formula & space group & system & method & remark & result & measured \\
\hline
orthorhombic Bi2Se2Te & Immm & - & CHGNet 0.3.0 (machine-learned potential) & - & mean atomic volume 35.1 A^3/atom & Bi2Se2Te (R-3m): volume 29.43 Å³/atom (diffraction) \\
trigonal Sr3Bi2 & P-3m1 & (11-20)-oriented surface, film 8.4 angstroms in thickness & r2SCAN+SOC & - & CBM depth below vacuum 2.98 eV & - \\
orthorhombic Cs2Fe4Sb3P & Amm2 & - & DFT-PBEsol & - & mean atomic volume 23.4 A^3/atom & - \\
SrCaZnAs2 & Cmc21 & (010) surface, 8.2 Å film & hybrid DFT (HSE06) & - & CBM depth below vacuum 1.86 eV & - \\
tetragonal MnCo2CSn & P4/mmm & palladium substitutional on cobalt (PdCo), 1 out of 12 & MACE-MPA-0 (machine-learned potential) & - & ΔE_sub 0.50 eV & - \\
CdSn2O2Br2 & - & N substituting for O in a sheet, 25% N & DFT (r2SCAN) & doubtful & WF 5.82 eV & - \\
Ga6AsP5 & R3 & - & PET-MAD-S 1.6+D3(BJ) (machine-learned potential) & - & ΔE_f -0.49 eV atom⁻¹ & - \\
hexagonal ZnTe & P6422 & niobium substitutional on zinc (NbZn), 1 out of 12 & DFT-PBEsol & - & total magnetization of the cell 2.999 Bohr magnetons; max. atomic spin moment m_s 1.829 Bohr magnetons & - \\